Bi3SbSeTe5 (space group Cm) by PBE+D3(BJ) -> volume per atom 32 A^3/atom
Sb2Se3 (space group Pnma) by PBE+D3(BJ) -> distance from antimony to the furthest atom in its first coordination sphere 3.109 Å
IrNi3Ge2Si2 (space group Pm), +2% biaxial strain in the (001) plane by r²SCAN+rVV10 -> near-Fermi-level density of states (DOS, window half-width ≈ 0.2 eV) 0.290 states/eV per atom
BaSrTi2O6 (space group Amm2) by PBE -> distance from strontium to the furthest atom in its first coordination sphere 3.063 Å
Ge3Si (space group P3m1), -1.2% biaxial strain in the (0001) plane by PBEsol -> εzz (z normal to the (0001) plane) 0.428 %
HfZr2O6 (space group Immm), at 4 GPa by PBEsol -> volume per atom 11 A^3/atom
Li2MnF6 (space group P42/mnm) by PET-OMat-S+D3(BJ) (machine-learned potential) -> stiffness matrix element C44 31.36 GPa, polycrystalline Poisson's ratio ν (Hill average) 0.263, longitudinal wave velocity of the polycrystalline aggregate 5.514 km s⁻¹, transverse acoustic velocity vT in polycrystalline form 3.126 km s⁻¹, ΘD (elastic) 474.1 K
Cd2SeTe (space group P3m1) by r2SCAN -> volume per atom 32 A^3/atom
Ru4Ge3Si (space group R3) by PBE0 (remark: doubtful: the step to a band edge, which was taken from another method's bands, may not hold here) -> theoretical electronic band gap 1.3 eV
Ti2CN (space group C2/m) by PBE -> theoretical electronic band gap 0.0 eV
rock-salt GeSe (space group Fm-3m), at 2 GPa by r2SCAN -> a 5.564 Å, theoretical density 5.847 g/cm³, mean NN distance 2.782 Å, shortest Se–X distance (X in the first shell) 2.782 Å, distance from selenium to the furthest atom in its first coordination sphere 2.782 Å, dilatation ΔV/V -2.930 % [expt.: GeSe (high-temperature cubic B1, Fm-3m) at ambient pressure: a = 5.73 Å; GeSe (orthorhombic, Pnma) at ambient pressure: density 5.6 g/cm³ (298 K)]
Ta3NbC4 (space group I4/mmm) by optB88-vdW -> near-Fermi-level density of states (DOS, window half-width ≈ 0.2 eV) 0.320 states/eV per atom
Th2Cu (space group I4/mcm) by PBEsol -> volume per atom 24 A^3/atom [expt.: volume 26.00 Å³/atom (diffraction)]
LiAgS (space group F-43m) by HSE06 -> theoretical direct band gap 1.643 eV
SnGeSi2O8 (space group Pmmm), +0.75% shear strain between [100] and [001] by PBE -> hole effective mass (harmonic mean over directions) 1.540 m0, E_strained − E_unstrained 0.182 meV/atom, stress in shear 0.798 GPa
cubic GaSb by PET-OMat-S (machine-learned potential) -> volume per atom 30 A^3/atom